Computed values

Formula, Symmetry, System, Functional, Result, measured
hcp Ni, -, -, r2SCAN, lattice constant a 2.446 Å; c-axis lattice parameter 4.074 Å; density 9.236 g/cm^3; mean nearest-neighbour (NN) spacing 2.446 Å; distance from nickel to the closest atom in its first coordination shell 2.446 Å; longest Ni bond length in the first coordination shell 2.479 Å, "a = 2.495, c = 4.048 Å (hcp, 298 K); Ni (α): density 8.9 g/cm³ (293 K)"
Cl1 Ho1 S1, Pmmn, pressure: 2 GPa, rev-vdW-DF2, lattice constant a 3.980 Å; b 5.267 Å; c-axis lattice parameter 7.032 Å; density 5.238 g/cm^3; mean nearest-neighbour (NN) spacing 2.651 Å; distance from sulfur to the closest atom in its first coordination shell 2.679 Å, -
Cu1 Ru4, Immm, -1.2% (001) biaxial strain, r2SCAN, lattice constant a 2.659 Å; b 3.681 Å; c-axis lattice parameter 13.36 Å; density 11.88 g/cm^3; mean nearest-neighbour (NN) spacing 2.594 Å; distance from ruthenium to the closest atom in its first coordination shell 2.592 Å, -
cubic KCdF3, Pm-3m, -, PBEsol, lattice constant a 4.380 Å; density 4.120 g/cm^3; mean nearest-neighbour (NN) spacing 2.371 Å, -
Cd1 Se7 Zn6, R3m, -0.75% (0001) biaxial strain, HSE06, lattice constant a 4.039 Å; c-axis lattice parameter 70.44 Å; density 5.292 g/cm^3; mean nearest-neighbour (NN) spacing 2.474 Å; distance from selenium to the closest atom in its first coordination shell 2.459 Å; longest Se bond length in the first coordination shell 2.641 Å, -
PtS2Cl6, P-1, at 4 GPa, r²SCAN+D3(BJ), lattice constant a 4.765 Å; b 5.600 Å; c-axis lattice parameter 7.631 Å; density 4.089 g/cm^3; mean nearest-neighbour (NN) spacing 2.103 Å; distance from platinum to the closest atom in its first coordination shell 2.249 Å, "PtS2Cl6 (P-1): a = 4.339, b = 6.821, c = 8.174 Å (on the paper's own axes)"
In1 Sb2 Zn2, I4/mmm, +1.2% (110) biaxial strain, r2SCAN, lattice constant a 4.035 Å; c-axis lattice parameter 15.70 Å; density 6.355 g/cm^3; mean nearest-neighbour (NN) spacing 2.883 Å; distance from antimony to the closest atom in its first coordination shell 2.727 Å; longest Sb bond length in the first coordination shell 2.727 Å, -
IrSeBr, Pmmn, at 1 GPa, r²SCAN+D3(BJ), lattice constant a 3.700 Å; b 4.864 Å; c-axis lattice parameter 7.507 Å; density 8.631 g/cm^3; mean nearest-neighbour (NN) spacing 2.476 Å; distance from selenium to the closest atom in its first coordination shell 2.444 Å, -
MgLa3O, Pm-3m, -, r2SCAN, lattice constant a 5.123 Å; density 5.645 g/cm^3; mean nearest-neighbour (NN) spacing 2.774 Å; distance from magnesium to the closest atom in its first coordination shell 3.622 Å; longest Mg bond length in the first coordination shell 3.622 Å, -
ordered MoOI₀.₅Cl₃.₅, P1, +1.5% (100) biaxial strain, r²SCAN+rVV10, lattice constant a 6.268 Å; b 6.594 Å; c-axis lattice parameter 8.054 Å; density 3.350 g/cm^3; mean nearest-neighbour (NN) spacing 2.129 Å; distance from oxygen to the closest atom in its first coordination shell 1.696 Å, -
N5 Sn2 Ti3, C2/m, -2% (010) biaxial strain, r2SCAN, lattice constant a 12.02 Å; b 3.116 Å; c-axis lattice parameter 7.618 Å; density 6.198 g/cm^3; mean nearest-neighbour (NN) spacing 2.020 Å; distance from tin to the closest atom in its first coordination shell 2.092 Å, -
As1 S1, C2/c, -, rev-vdW-DF2, lattice constant a 10.07 Å; b 8.733 Å; c-axis lattice parameter 9.288 Å; density 3.575 g/cm^3; mean nearest-neighbour (NN) spacing 2.275 Å; conventional unit cell angle β 103.4 degrees, "a = 9.958, b = 9.311, c = 8.867 Å (single crystal, single-crystal X-ray diffraction, on the paper's own axes); As1 S1 (α, P21/c): density 3.506 g/cm³ (292 K)"
Cu7 Pt5, Cm, -1.5% (001) biaxial strain, r2SCAN, lattice constant a 11.12 Å; b 3.704 Å; c-axis lattice parameter 8.501 Å; density 14.99 g/cm^3; mean nearest-neighbour (NN) spacing 2.559 Å; distance from platinum to the closest atom in its first coordination shell 2.559 Å, -
Gd3 Nb1 O7, C222₁, pressure: 5 GPa, PBEsol, lattice constant a 7.378 Å; b 10.46 Å; c-axis lattice parameter 7.449 Å; density 7.820 g/cm^3; mean nearest-neighbour (NN) spacing 2.086 Å; distance from gadolinium to the closest atom in its first coordination shell 2.210 Å, -
Ge7Se6Te, C2/m, -, r2SCAN, lattice constant a 17.51 Å; b 4.012 Å; c-axis lattice parameter 9.810 Å; density 5.769 g/cm^3; mean nearest-neighbour (NN) spacing 2.772 Å; conventional unit cell angle β 112.0 degrees, -
Tl2VCl5Br, I4mm, -, r2SCAN, lattice constant a 6.883 Å; c-axis lattice parameter 10.09 Å; density 4.983 g/cm^3; mean nearest-neighbour (NN) spacing 2.580 Å, -